HSE06 gives hexagonal In2PI (space group P-6m2) (pressure: 2 GPa) a theoretical E_g of 0.64 eV.
MACE-MPA-0 (machine-learned potential) predicts that Fe3Co2Mn (space group Cmmm) (remark: without LO-TO splitting) has an ω_max(Γ) of 262 cm-1.
PBEsol predicts that orthorhombic Ti2ZrHfO8 (space group C222) (under biaxial strain of +1.5% in the (001) plane, other dimensions fixed) has an E(ε) − E(0) of 6.432 meV/atom and an average in-plane normal stress (+ tensile, − compressive) of 5.647 GPa.
PBE predicts that Al (space group Fm-3m) has a V/N of 16.4 A^3/atom. Experimentally, Al (Fm-3m) has a volume of 16.41 Å³/atom (diffraction).